formula & symmetry & case & observed & method & remark & result \\
\hline
tungsten & Im$\bar{3}$m, cubic & - & volume = 15.85 Å³/atom (diffraction) & GFN1-xTB (tight binding) & - & average volume per atom 17 Å3/atom \\
Ba2CoPO6 & Fm-3m & spins ferromagnetic & - & r²SCAN & doubtful: the run may have ended in a false, metastable or unconverged electronic or spin state & D(E) averaged from about 0.4 eV below to about 0.4 eV above E$_{F}$ 0.407 states/eV per atom; spin polarisation near the Fermi level -95.08 % \\
β-acetonitrile (C$_{2}$H$_{3}$N) & - & - & - & PBEsol+D3 & - & theoretical E$_{gap}$ 6.7 eV \\
LaCoPb6 & P4/mmm & - & - & PET-OMat-S (machine-learned potential) & - & ΔH$_{f}$ 0.0 eV per atom \\